## Ni$_{6}$PdPt (P4/mmm)
EAM (force field) results
volume: 12 Å³ per atom

## Al$_{10}$TaW (P312)
rSCAN results
volume: 15 Å³ per atom

## HfO$_{8}$Si$_{2}$Zr (I$\bar{4}$m2), -4.5% (110) biaxial strain
DFT (PBE) results
calculated band gap: 4.7 eV

## BiCo$_{2}$P (P$\bar{6}$m2)
DFT-LDA results
energy of formation: -0.1 eV per atom

## LiNi$_{6}$O$_{13}$Ti$_{2}$ (R$\bar{3}$)
PBE+U results
net moment: 0.3 μB per atom

## Hg$_{3}$S$_{3}$Se$_{2}$TeZn$_{3}$ (P31m), lattice parameters set to Cd$_{3}$Hg$_{3}$S$_{3}$TeSe$_{2}$ values
DFT (PBEsol) results
calculated band gap: 0.0 eV

## ZrTiGe4O12 (C2), +3.6% shear strain between [001] and [010]
DFT (PBE) results
mean distance to the nearest neighbour: 1.792 Å
longest distance from Ge to its first shell of neighbours: 1.807 Å

## BiLi$_{3}$ (P6$_{3}$/mmc), uniaxial strain ε = -0.8% along [0001]
GLLB-SC results
mean electron mass: 0.30 electron masses

## CCu$_{2}$N$_{2}$ (I4/mmm)
WC results
bulk modulus: 116 GPa

## PbS$_{2}$Se$_{2}$Sn$_{3}$, two-dimensional crystal, under an in-plane biaxial strain of +1.5%
PBE0@PBE results
remark: doubtful
ionization potential: 5.2 eV

## MgCu2-type Ni$_{2}$Sc
RPBE results
volume: 14 Å³ per atom
measured: volume 13.72 Å³/atom (diffraction)

## RuAsP (Pmn21), -1.5% uniaxial strain along [001]
DFT (PBE) results
calculated band gap: 0.4 eV
measured: unstrained RuAsP (phase not stated): optical gap 0.8 eV (298 K, approximate, sintered powder, diffuse reflectance)